Computed values

Q: What does DFT (r2SCAN) give for La₂RhIn₄Ge₂ (I4/mmm, No. 139)?
A: The average volume per atom is 24.4 Å³/atom.

Task: estimate the DFT (PBEsol) result for In₂Al₃N₃P₂ (R3m, No. 160).
Answer: average volume per atom 15.8 Å³/atom

Task: estimate the HISS result for UHg₂ (P6/mmm, No. 191).
Answer: average volume per atom 23.1 Å³/atom
Experiment gives it a volume of 23.00 Å³/atom (diffraction).

Q: What does DFT (PBEsol) give for ZrNi₂Si₃ (I4/mmm, No. 139)?
A: The average volume per atom is 13.8 Å³/atom.

Task: estimate the DFT (r2SCAN) result for PbZn₂STe₂ (Imm2, No. 44).
Answer: average volume per atom 30.5 Å³/atom

Task: estimate the PBEsol+SOC result for Sr₂CoGe (R3m, No. 160) (+2% uniaxial strain parallel to [0001]).
Answer: average volume per atom 30.3 Å³/atom

Q: What does hybrid DFT (HSE06) give for KCo₂S₂ (I4/mmm, No. 139)?
A: The average volume per atom is 19.5 Å³/atom.

Q: What does hybrid DFT (HSE06) give for Ti3Pt4Bi4 (I-42m) (-1% biaxial strain in the (100) plane)?
A: The average volume per atom is 22.3 Å³/atom.

Task: estimate the DFT (LDA) result for high quartz (SiO₂).
Answer: average volume per atom 13.4 Å³/atom
As measured, SiO2 (P6222) has a volume of 13.23 Å³/atom (diffraction).

Task: estimate the DFT (r2SCAN) result for Zr₂Fe₂In (P4/mbm, No. 127) (remark: doubtful).
Answer: average volume per atom 18.1 Å³/atom

Q: What does DFT (PBEsol) give for TiMnCo4 (F-43m)?
A: The average volume per atom is 11.6 Å³/atom.

Q: What does hybrid DFT (HSE06) give for MoFeGa (Imm2, No. 44) (parallel spins) (remark: doubtful: it relaxed to a cell whose proportions differ from the given one's by over 8%)?
A: The average volume per atom is 14.2 Å³/atom.

Q: What does rigid-ion Morse (force field) give for ordered Mg₀.₅Zn₀.₅O (Cm, No. 8) (+1.6% isotropic strain within the (001) plane)?
A: The average volume per atom is 12.0 Å³/atom.

Task: estimate the PET-OMat-S+D3(BJ) (machine-learned potential) result for MoF6 (Pnma).
Answer: average volume per atom 14.9 Å³/atom
Measurements on MoF6 (Pnma) find a volume of 14.16 Å³/atom (diffraction).

Q: What does DFT (PBEsol) give for Zr₂GeC MAX phase (P6₃/mmc, No. 194) (+1.5% isotropic strain within the (0001) plane)?
A: The average volume per atom is 16.4 Å³/atom.

Q: What does DFT (PBEsol) give for NaIn3As2Se2 (P-4m2)?
A: The average volume per atom is 29.4 Å³/atom.

Q: What does rev-vdW-DF2 give for GeCl₃ (R-3, No. 148)?
A: The average volume per atom is 30.3 Å³/atom.

Task: estimate the MACE-MPA-0 (machine-learned potential) result for ordered InCuHfSe₂.₅S₀.₅ (Pm, No. 6) (+3% uniaxial strain parallel to [100]).
Answer: average volume per atom 24.9 Å³/atom

Task: estimate the DFT (PBEsol) result for Ga₂Al₂NAs₃ (P3m1, No. 156).
Answer: average volume per atom 19.5 Å³/atom

Q: What does DFT (r2SCAN) give for PtAgCuAl (Pmmm) (+1.6% biaxial strain in the (001) plane)?
A: The average volume per atom is 14.6 Å³/atom.

Q: What does HSEsol give for Ta₂HfC (P6₃/mmc, No. 194) (external pressure of 15 GPa)?
A: The average volume per atom is 14.7 Å³/atom.

Q: What does DFT (PBEsol) give for HfNiGa (P-62m, No. 189) (+3% uniaxial strain parallel to [0001])?
A: The average volume per atom is 15.0 Å³/atom.

Q: What does r²SCAN+rVV10 give for C₁₀H₁₄FeN₄O₁₂ (P-1, No. 2) (external pressure of 8 GPa) (remark: doubtful: two programs disagree under rVV10)?
A: The average volume per atom is 7.2 Å³/atom.
Measurements on C10H14FeN4O12 (P-1) at ambient pressure find a volume of 9.23 Å³/atom (292 K, diffraction).

Task: estimate the PET-OMAD-S+D3(BJ) (machine-learned potential) result for Nb₂O₅ (P-1, No. 2) (external pressure of 16 GPa).
Answer: average volume per atom 10.1 Å³/atom
As measured, Nb2O5 (C2/c) at ambient pressure has a volume of 11.91 Å³/atom (diffraction).

Q: What does MACE-MPA-0 (machine-learned potential) give for Y2CN2O2 (P63/mmc)?
A: The average volume per atom is 14.3 Å³/atom.

Task: estimate the PET-OMat-S (machine-learned potential) result for Ag2HgSnSTe3 (Cm) (+1.6% biaxial strain in the (010) plane).
Answer: average volume per atom 32.9 Å³/atom

Q: What does r²SCAN+D3(BJ) give for SeO3 (P-421c) (at 6 GPa)?
A: The average volume per atom is 12.2 Å³/atom.
Experimentally, SeO3 (P-421c) at ambient pressure has a volume of 15.32 Å³/atom (diffraction).

Task: estimate the PBEsol+D3(BJ) result for ordered MgSb₀.₅As₁.₅ (Cmc2₁, No. 36).
Answer: average volume per atom 26.9 Å³/atom

Q: What does MACE-MPA-0 (machine-learned potential) give for TiPdGe (Pnma, No. 62)?
A: The average volume per atom is 15.7 Å³/atom.
When TiPdGe (P-62m) is measured, the volume is 15.52 Å³/atom (293 K, diffraction).

Task: estimate the DFT (PBEsol) result for VRh (Cmmm, No. 65) (-0.75% uniaxial strain parallel to [010]).
Answer: average volume per atom 13.1 Å³/atom
In the lab, unstrained VRh (P4/mmm) shows a volume of 13.58 Å³/atom (diffraction).

Task: estimate the r²SCAN+rVV10 result for MoSiO2 (P3m1) (at 2 GPa).
Answer: average volume per atom 11.2 Å³/atom

Q: What does CHGNet 0.3.0 (machine-learned potential) give for CoRh₃Bi₄P₄ (P1, No. 1) (-2% isotropic strain within the (100) plane)?
A: The average volume per atom is 19.7 Å³/atom.